First-principles data

BaSrLaRuO6 in R3, rhombohedral; PBE0 (remark: not the ground state); volume per atom 15.1 A^3/atom
Mg2SiO4 in I-42d, tetragonal; SevenNet-0 (machine-learned potential); volume per atom 11.7 A^3/atom [measured: Mg2SiO4 (Pnma): volume 10.37 Å³/atom (298 K, diffraction)]
Mo2Si in I4/mcm, tetragonal; SCAN; volume per atom 14.4 A^3/atom
Ba2AuCuAs2 in Amm2, orthorhombic; LDA; volume per atom 24.8 A^3/atom